Calculated properties

rhombohedral Ir5La2Rh2 (R-3m); DFT-r2SCAN; imaginary part of the dielectric constant due to interband transitions at 3 eV 17; imaginary part of the dielectric constant due to interband transitions at 5 eV 8.5
orthorhombic BaPt5Si2 (Immm); DFT-r2SCAN; imaginary part of the dielectric constant due to interband transitions at 0.5 eV 47; imaginary part of the dielectric constant due to interband transitions at 0.75 eV 41; imaginary part of the dielectric constant due to interband transitions at 1 eV 38; imaginary part of the dielectric constant due to interband transitions at 1.25 eV 30; imaginary part of the dielectric constant due to interband transitions at 1.5 eV 26; imaginary part of the dielectric constant due to interband transitions at 2 eV 19
Sr2Zn2In3 (Cmcm); DFT-r2SCAN; closest Zn–Zn contact distance 2.66 angstrom; closest Zn–In contact distance 2.71 angstrom; closest Sr–In contact distance 3.33 angstrom
cubic AlHf4S8 (F-43m); DFT-r2SCAN; number of 3p electrons per aluminum atom in filled states 1.5; number of 5d electrons per hafnium atom in filled states 2.8; number of 3p electrons per sulfur atom in filled states 4.6; occupied S 3p band center relative to the Fermi level -4.53 eV
tetragonal BPd2RhY (P4/mmm); DFT-r2SCAN; reflectance (λ = 450 nm) 51 %; reflectance (λ = 550 nm) 54 %; reflectance (λ = 633 nm) 50 %; reflectance (λ = 650 nm) 50 %
trigonal LaNi2ScSn2 (P-3m1); DFT-r2SCAN; number of 5d electrons per lanthanum atom in filled states 2.1; occupied La 5d band center relative to the Fermi level -1.99 eV; number of 4f electrons per lanthanum atom in filled states 0.2; occupied La 4f band center relative to the Fermi level -1.32 eV; number of 3d electrons per scandium atom in filled states 1.9; occupied Sc 3d band center relative to the Fermi level -2.08 eV
T′-Pr2CuO4 (I4/mmm); DFT-r2SCAN; G 66.5 GPa; Young modulus 173 GPa; Poisson's ratio 0.30; ρ_calc 6.92 g/cm^3; K 144 GPa; AU 0.96; vs experiment: bulk modulus 160 GPa (powder, 300 K, X-ray diffraction under pressure)
Sr2Pt4AgSi3 (P-4m2); DFT-r2SCAN; electric field gradient Vzz at Sr 2.59 ×10²¹ V/m²; EFG asymmetry parameter η at the Sr site 0.51; magnitude of the Sr quadrupole coupling constant 19.1 MHz; highest Sr NQR frequency 3.11 MHz; electric field gradient Vzz at Ag 4.22 ×10²¹ V/m²; EFG asymmetry parameter η at the Ag site 0.00
orthorhombic Br4CaLiNa (Imma); r2SCAN+rVV10 shifted to the HSE06 gap; direct optical absorption onset E_onset at 1 μm⁻¹ 5.91 eV; calculated offset of the absorption onset above the band gap 0.13 eV; direct optical absorption onset E_onset at 10 μm⁻¹ 6.61 eV; direct absorption coefficient at 589 nm 0.00 per μm; ideal solar cell efficiency for a 0.5 μm thick absorber with direct absorption only 0.0 %
triclinic C10H12N4O2SZn (P-1); r2SCAN+rVV10; electron effective mass 6.40 m₀
NaW6CCl18 (P1); r2SCAN+U+rVV10; average Bader charge of Na 0.89 e; average Bader charge of W 1.80 e; average Bader charge of C -1.59 e; average Bader charge of Cl -0.56 e
triclinic C17H11Br2NO2 (P-1); DFT-HSE06; calculated E_gap 1.93 eV
rhombohedral P2Se6Zr (R3); r2SCAN+rVV10 shifted to the HSE06 gap; index of refraction at 589 nm for light polarized perpendicular to the c-axis 3.39; refractive index along the c axis at 589 nm 2.95
monoclinic AuCu2Ge4 (C2/m); DFT-r2SCAN; average Bader charge of Cu -0.05 e; average Bader charge of Au -0.58 e; average Bader charge of Ge 0.17 e
orthorhombic C7Re2Sc5 (Cmmm); DFT-r2SCAN; bulk modulus B 190 GPa
rhombohedral AsP3Se4Y8 (R-3m); DFT-r2SCAN; mean atomic volume 23.7 A^3/atom
triclinic In2SeTe3Zn (P1); r2SCAN+rVV10 shifted to the HSE06 gap; refractive index n (λ → ∞) 2.87; optical permittivity ε_opt 8.25; index of refraction at 589 nm 3.37; long-wavelength Δn 0.108; optical birefringence at 589 nm 0.178; direct optical absorption onset E_onset at 1 μm⁻¹ 1.72 eV
rhombohedral I6InK2Na (R3); r2SCAN+rVV10; band center ε_5p − E_VBM of occupied I states -0.99 eV
Rb2Zr(PO4)2 (P-3); DFT-HSE06; calculated E_gap 6.38 eV
cubic Co4PdRh (F-43m); DFT-r2SCAN; electric field gradient Vzz at Co -5.75 ×10²¹ V/m²; EFG asymmetry parameter η at the Co site 0.00; magnitude of the Co quadrupole coupling constant 58.4 MHz; highest Co NQR frequency 12.5 MHz; electric field gradient Vzz at Rh 0.00 ×10²¹ V/m²; electric field gradient Vzz at Pd 0.00 ×10²¹ V/m²
tetragonal CoSc4Zn3 (P4/mmm); DFT-r2SCAN; maximum integrated spin magnetization within an atomic sphere 1.43 μB
triclinic C22H28Ag2N4O10S2 (P-1); r2SCAN+rVV10; single-crystal elastic constant C24 -2.7 GPa; single-crystal elastic constant C25 -1.5 GPa; single-crystal elastic constant C26 -3.2 GPa; single-crystal elastic constant C34 15.2 GPa; single-crystal elastic constant C35 -41.4 GPa; single-crystal elastic constant C36 -11.5 GPa
monoclinic BaBr5CsZn (C2/c); r2SCAN+rVV10 shifted to the HSE06 gap; direct optical absorption onset E_onset at 1 μm⁻¹ 5.17 eV; calculated offset of the absorption onset above the band gap 0.06 eV; direct optical absorption onset E_onset at 10 μm⁻¹ 5.80 eV; direct absorption coefficient at 589 nm 0.00 per μm; ideal solar cell efficiency for a 0.5 μm thick absorber with direct absorption only 0.0 %
monoclinic Cl8Rb2Zr (C2/m); r2SCAN+rVV10; mean atomic volume 31.6 A^3/atom